Simulation summary

- PtNiCuAl2 (P3m1), (11-20) face, 8.1-Å-thick slab: PBEsol WF 4.74 eV
- low cristobalite (silica), V_O^×, 24-atom cell, Si-rich growth conditions: PBEsol formation enthalpy 0.88 eV
- InGaAl2O6 (Cm), V_O^× (next to 1 Ga), periodic cell with 30 atoms: HSE06 theoretical max. energy gap near E_F 3.573 eV, theoretical energy gap between occupied and unoccupied states 3.573 eV
- HfTiO4 (hafnium titanate) (C2/m), (001) face, 19.5-Å-thick slab: optB88-vdW ionization potential (IP) 8.36 eV
- TiNbRu4Al2 (R-3m), (10-10) face, 3.7-Å-thick slab: PET-MAD-S 1.6 (machine-learned potential) specific surface energy 3.05 J/m²
- W2Se3Te (C2/m), atomically thin sheet, 2-layer slab: PBE+D3(BJ) electron affinity 3.42 eV
- HgZnSSe (P3m1), (11-20) surface, 8.1 Å film: rSCAN electron affinity 4.42 eV
- B2 AlPd: PBEsol density of states within about 0.2 eV of the Fermi energy 0.315 states/eV per atom
- θ-Al2O3 (C2/m), (100) surface, 11.6 Å film: RPBE electron affinity 2.47 eV; vs observed: Al2O3 (amorphous): electron affinity = 3 eV
- SiGe (Cm), B_Si (site 3 of 5), 1 out of 15: revPBE (remark: doubtful: the k-points may have missed a band edge, or a crossing of bands) theoretical max. energy gap near E_F 0.616 eV, theoretical energy gap between occupied and unoccupied states 0.000 eV; vs observed: Si0.5Ge0.5 (alloy, amorphous): optical gap = 1.43 eV (film, hydrogenated a-Si,Ge:H, about 50 at.% Ge, magnetron sputtered, Tauc plot)
- Al3InGa2N6 (P1): MACE-MPA-0 (machine-learned potential) average volume per atom 11.8 Å3/atom
- InGaSSe (P6_3mc): LDA (remark: without LO-TO splitting) maximum zone-center phonon frequency (no LO-TO splitting) 304 1/cm
- Ga2AlP3 (P3m1), (11-20) face, 7.7-Å-thick slab: PET-MAD-S 1.6 (machine-learned potential) specific surface energy 0.92 J/m²
- Al2GeSiO7 (Cm), (010) face, 11.8-Å-thick slab: r2SCAN+D3(BJ)-ATM specific surface energy 2.02 J/m²
- TiSTe (P3m1), atomically thin sheet, number of layers: 1: PBE+D3(BJ) formation energy -0.96 eV per atom
- La2O3 (lanthana) (C2/m), La_i^×, -2.4% biaxial (10-10) strain, 30-atom supercell, O-rich conditions: LDA formation enthalpy 14.07 eV
- TaNbW2O8 (Cmm2): LDA theoretical E_gap 0.00 eV
- Al2AsSb (R3m), (11-20) surface, 10.5 Å film: PBE ionization potential (IP) 4.96 eV
- CdTeMoO6 (P-421m), sheet, 2 layers: r2SCAN+D3(BJ) electron affinity 4.88 eV
- InSbSe3, Sb_Se^× (next to 3 In and 3 Sb) in a sheet, pure-element reservoirs, 35-atom supercell: PBEsol formation enthalpy 1.55 eV
- Al3GaP2As2 (Pm): MACE-MPA-0 (machine-learned potential) enthalpy of mixing ΔH_mix from the Pmc21 end members Al2PAs and Ga2PAs 2.494 meV atom⁻¹
- brucite-type H2CdO2, In_Cd, +1% biaxial strain in the (0001) plane (indexed on the ordered cell), 1 in 6: LDA theoretical max. energy gap near E_F 1.014 eV, theoretical energy gap between occupied and unoccupied states 0.000 eV; vs observed: H2CdO2 (P-3m1): band gap = 4.45 eV (nanostructure, 40 nm, optical absorption)
- argutite (germania), (100) face, 8.9-Å-thick slab: HSE03 ionization potential (IP) 9.63 eV
- NbReSi (P31m), Ge_Si (6-fold site), 1 out of 9: PBE substitutional energy 1.03 eV